With DFT-HSE06, we obtain for half-Heusler LiZnAs (F-43m) a formation energy of -0.62 eV atom⁻¹.
Calculations on Ca2Nb2O7 (Pna21) with DFT-r2SCAN yield a formation energy of -3.16 eV atom⁻¹. Experimentally, Ca2Nb2O7 (P21) has a formation enthalpy of -3346 kJ/mol, or -3.153 eV/atom (298.15 K).
With r2SCAN+rVV10, we obtain for SbOBr (Pmn2<sub>1</sub>) a formation energy of -1.11 eV atom⁻¹.
With r2SCAN+rVV10, we obtain for KNaC<sub>6</sub>Cl (R3m) a formation energy of -0.50 eV atom⁻¹.
Calculations on lithium silver bromide (LiAgBr<sub>2</sub>) (Pmn2<sub>1</sub>) with DFT-r2SCAN yield a formation energy of -1.08 eV atom⁻¹.
Calculations on Na<sub>2</sub>TeO<sub>3</sub> (Cc) with r2SCAN+rVV10 yield a formation energy of -1.60 eV atom⁻¹. In experiments on Na2TeO3 (P21/c), the formation enthalpy is -1003 kJ/mol.
Calculations on AgAsS<sub>2</sub> (C2/c) with r2SCAN+rVV10 yield a formation energy of -0.15 eV atom⁻¹.
With DFT-HSE06, we obtain for Mg2TiSiO6 (R-3) a formation energy of -2.92 eV atom⁻¹.
With r2SCAN+rVV10, we obtain for B2 LaAs a formation energy of -1.45 eV atom⁻¹. Measurements on LaAs (NaCl structure, Fm-3m) find a formation enthalpy of -73 kcal/mol, or -1.58 eV/atom.
Calculations on rubidium zirconium selenide (Rb<sub>4</sub>Zr<sub>3</sub>Se<sub>14</sub>) (C2/c) with r2SCAN+rVV10 yield a formation energy of -1.20 eV atom⁻¹.
Calculations on ZnPt(CN)<sub>4</sub> (I4/mmm) with DFT-r2SCAN yield a formation energy of 0.18 eV atom⁻¹.
With r2SCAN+rVV10, we obtain for potassium strontium phosphide (KSrP) (P-62m) a formation energy of -0.76 eV atom⁻¹.
Calculations on ordered Mg<sub>0.5</sub>Cd<sub>0.5</sub>Zr<sub>3</sub>Al (Cmmm) with DFT-r2SCAN yield a formation energy of -0.26 eV atom⁻¹.
With DFT-r2SCAN, we obtain for Sc<sub>2</sub>(CN<sub>2</sub>)<sub>3</sub> (P6<sub>3</sub>22) a formation energy of -0.86 eV atom⁻¹.
With DFT-r2SCAN, we obtain for intermetallic LiDyPb<sub>2</sub> (P4/mmm) a formation energy of -0.42 eV atom⁻¹.
Calculations on intermetallic Ba<sub>4</sub>PtCd<sub>3</sub> (Im-3m) with r2SCAN+rVV10 yield a formation energy of -0.38 eV atom⁻¹.